With HSE06 hybrid DFT, we obtain for Hf₁₅CaO₃₁ (P1) a bandgap calculated with spin–orbit coupling (SOC) of 5.00 eV.
With r2SCAN meta-GGA, we obtain for RuFeTiGe (F4̄3m) an E_form of -0.49 eV per atom.
Calculations on Co₂NaRbCl₈ (P1) with r2SCAN+U+rVV10 yield an energy separation to the next valence band of the same spin of 0.00 eV.
With r2SCAN+rVV10, we obtain for C18H8B2N4S4 (P-1) an elastic tensor component C44 of 14.7 GPa, an elastic tensor component C55 of 5.5 GPa, an elastic tensor component C66 of 9.2 GPa, an elastic tensor component C14 of -3.6 GPa, an elastic tensor component C15 of -2.1 GPa and an elastic tensor component C16 of 0.4 GPa.
With r2SCAN+rVV10, we obtain for C9H14CdKN3O10 (P-1) an elastic tensor component C45 of 2.2 GPa, an elastic tensor component C46 of 1.0 GPa and an elastic tensor component C56 of 6.0 GPa.
Calculations on Cu2AgAu2Zn2 (C2/m) with r2SCAN meta-GGA yield a main component Vzz of the EFG tensor at Zn of 2.51 ×10²¹ V/m², a ηQ(Zn) of 0.18, a magnitude of e²qQ/h at the Zn site of 7.40 MHz and a highest pure quadrupole resonance frequency of zinc of 2.20 MHz.
With r2SCAN+U, we obtain for double perovskite UCoSr₂O₆ a bulk modulus B of 127 GPa.
With r2SCAN+rVV10, we obtain for Tl4SnS4 (P21/c) an energy separation between the two highest valence bands of 0.03 eV.
With r2SCAN meta-GGA, we obtain for Sc₃Co₂B₂N₃ (I4/mmm) a magnetization M of 0.03 μB/atom.
Calculations on Mn₃LiCl₈ (C2/m) with r2SCAN+U+rVV10 yield a magnetization M of 1.17 μB/atom.
Calculations on In₄LaSr₂Ba (R3̄m) with r2SCAN meta-GGA yield a bare plasma frequency ωpl of 3.72 eV, an rms Fermi velocity ⟨v_F²⟩^(1/2) of 5.12 ×10⁵ m/s, a resistivity–mean free path product (ρλ) of 19.8 ×10⁻¹⁶ Ω m², a minimum plasma frequency of 3.62 eV, a plasma frequency along the direction where it is highest of 3.78 eV and a ρλ product along the best axis of 18.9 ×10⁻¹⁶ Ω m².
With r2SCAN meta-GGA, we obtain for wöhlerite (NbZrCa₄Na₂Si₄O₁₇F) a main component Vzz of the EFG tensor at Zr of 4.27 ×10²¹ V/m², a ηQ(Zr) of 0.98, a magnitude of e²qQ/h at the Zr site of 18.2 MHz, a highest pure quadrupole resonance frequency of zirconium of 4.82 MHz, a main component Vzz of the EFG tensor at Nb of -6.94 ×10²¹ V/m² and a ηQ(Nb) of 0.49.
With r2SCAN meta-GGA, we obtain for CoYP (I4₁md) a main component Vzz of the EFG tensor at Y of 1.72 ×10²¹ V/m², a ηQ(Y) of 0.85, a main component Vzz of the EFG tensor at Co of 4.08 ×10²¹ V/m², a ηQ(Co) of 0.22, a magnitude of e²qQ/h at the Co site of 41.5 MHz and a highest pure quadrupole resonance frequency of cobalt of 8.84 MHz.
Calculations on Ga₃AgK₂F₁₂ (R3̄m) with r2SCAN meta-GGA yield an effective mass of conduction electrons within the a–b plane of 0.57 m_e and a conduction-band effective mass along c of 0.58 m_e.
Calculations on C8H13Cl2N5O4Zn (P-1) with r2SCAN+rVV10 yield a hole mass 4° off [011̄] of 5.0 m_e and a hole mass 18° off [011] of 9.4 m_e.
Calculations on orthorhombic platinum monosilicide (Pnma) with r2SCAN meta-GGA yield an unscreened intraband plasma energy of 4.86 eV, a smallest principal value of unscreened ħω_p of 4.57 eV, a position of the lowest plasmon resonance of 20.63 eV, a solar absorptance αs (opaque) of 52 %, a T_vis of a 10 nm film of 32 % and a hyperbolic bandwidth of 0.00 eV. In the lab, PtSi (Pnma) shows a plasma energy of 3.69 eV (film, IR ellipsometry).